Simulation summary

| Formula | Symmetry | System | Functional | Remark | Result | observed |
|---|---|---|---|---|---|---|
| Y5HfN6 | C2/m | - | MS0 | - | calculated band gap 0.0 eV | - |
| ω-Ti | - | uniaxial strain ∥ [0001]: -0.5% | r²SCAN | - | volume 17 Å³/atom | unstrained Ti (P63/mmc): volume = 17.66 Å³/atom (diffraction) |
| In4Cd3 | R-3m | P = 3 GPa | optB88-vdW | - | calculated band gap 0.0 eV | - |
| Ni2Cu3Au3 | P2/m | - | EAM (force field) | without LO-TO splitting | highest zone-center phonon frequency 225 cm-1 | - |
| Li2ZnGeS4 | Aem2 | - | PBEsol+D3 | doubtful: it includes the strain energy of another functional's geometry | energy relative to the I-4 order 11.81 meV/atom | - |
| InRu2P | Cmcm | - | MACE-MPA-0 (machine-learned potential) | doubtful: it relaxed to a cell whose proportions differ from the given one's by over 8% | volume 15 Å³/atom | - |
| HfNi3Si4 | Pm | -4.5% biaxial strain in the (010) plane | r²SCAN | - | longest distance from Ni to its first shell of neighbours 2.474 Å; strain normal to the (010) plane 5.458 % | - |
| Al5NAs2Sb2 | R3m | - | N12 | - | density of states within about 0.2 eV of the Fermi level 0.140 states/eV per atom | - |